Calculated properties

With DFT-PBE, we obtain for Ni$_2$Fe$_3$ (No. 123) a lattice parameter a of 2.496 angstrom and a c-axis length of 18.29 angstrom.
Calculations on N$_{C}$ (next to 6 V) in VMnCS (No. 156) (25% N-doped) with DFT-PBEsol yield a lattice parameter a of 2.906 angstrom, a c-axis length of 11.38 angstrom, an average distance from the dopant site to its 6 nearest neighbors of 2.101 angstrom and a ΔV$_{atom}$/V$_{atom}$ of -0.171 %.
With DFT-r2SCAN, we obtain for W$_{Ta}$ (3-fold site) in NbTaN$_2$ (No. 174) (16.7% W-doped) a lattice parameter a of 5.215 angstrom, a c-axis length of 5.815 angstrom, an average distance from the dopant site to its 3 nearest neighbors of 1.999 angstrom and a ΔV$_{atom}$/V$_{atom}$ of -0.363 %.
Calculations on HfZrO$_4$ (HZO) (No. 12) with DFT-PBE yield a lattice parameter a of 11.44 angstrom, a cell length b of 4.025 angstrom, a c-axis length of 8.050 angstrom and a β angle of the conventional unit cell of 110.6 degrees.
With DFT-r2SCAN, we obtain for Sb$_{As}$ (site 1 of 2) in Al$_5$P$_3$As$_2$ (No. 160) (substituted fraction x = 1/6) a lattice parameter a of 3.950 angstrom, a c-axis length of 48.38 angstrom, an average distance from the dopant site to its 4 nearest neighbors of 2.588 angstrom and a ΔV$_{atom}$/V$_{atom}$ of 1.796 %.
With PBE+D3(BJ), we obtain for As$_{Se}$ (next to 3 Mo) in MoTaSe$_4$ (No. 187) (substituted fraction x = 1/16) a lattice parameter a of 3.370 angstrom, a c-axis length of 12.17 angstrom, an average distance from the dopant site to its 3 nearest neighbors of 2.543 angstrom and a ΔV$_{atom}$/V$_{atom}$ of -1.865 %.
With DFT-PBEsol, we obtain for Ge2ZrTiO8 (C222) a lattice parameter a of 5.312 angstrom, a cell length b of 9.957 angstrom and a c-axis length of 5.319 angstrom.
With rev-vdW-DF2, we obtain for Mn$_2$PAsS$_6$ (No. 8) a lattice parameter a of 6.061 angstrom, a cell length b of 10.60 angstrom, a c-axis length of 6.710 angstrom, a density of 3.383 g cm⁻³, an average distance from each atom to its closest neighbor of 2.240 angstrom and a β angle of the conventional unit cell of 111.7 degrees.
With DFT-r2SCAN, we obtain for Zr$_{V}$ in VTaC (No. 164) (substituted fraction x = 1/8) a lattice parameter a of 3.041 angstrom, a c-axis length of 9.581 angstrom, an average distance from the dopant site to its 3 nearest neighbors of 2.232 angstrom and a ΔV$_{atom}$/V$_{atom}$ of 3.022 %.
With DFT-PBEsol, we obtain for a 2D form of TaS$_2$ (tantalum disulfide) a lattice parameter a of 3.298 angstrom, an average distance from each atom to its closest neighbor of 2.460 angstrom, a geometric thickness (center to center of the outermost atoms) of 3.115 angstrom and a mean interatomic distance between tantalum and its 6 nearest neighbouring atoms of 2.460 angstrom.
With DFT-PBEsol, we obtain for In$_2$Au$_4$Rb (No. 140) a lattice parameter a of 8.834 angstrom, a c-axis length of 8.263 angstrom, a density of 11.36 g cm⁻³, an average distance from each atom to its closest neighbor of 2.844 angstrom and a closest atom–atom distance of 2.737 angstrom. Experiment gives In2Au4Rb (I4/mcm) a = 8.835, c = 8.274 Å (293 K, diffraction).
With DFT-PBEsol, we obtain for CoNi3Si8 (Pm-3m) a lattice parameter a of 5.356 angstrom.